Computed values

WC predicts that a sheet of SnGeS4 (-2% uniaxial strain in its plane, at right angles to a shortest lattice vector) has a calculated bandgap energy of 0.89 eV.

vdW-DF-cx gives ordered GaTe0.5Se0.5 (P3m1, trigonal) (biaxially strained by +1.6% in the (0001) plane) a calculated bandgap energy of 0.27 eV. As measured, GaTe0.5Se0.5 (alloy, monoclinic, C2/m) has a band gap of 1.8 eV (nanostructure, photoluminescence).

LAK predicts that a sheet of BiSbSTe2 has a calculated bandgap energy of 1.04 eV.

r²SCAN+SOC gives a sheet of WSSe a calculated bandgap energy of 1.45 eV.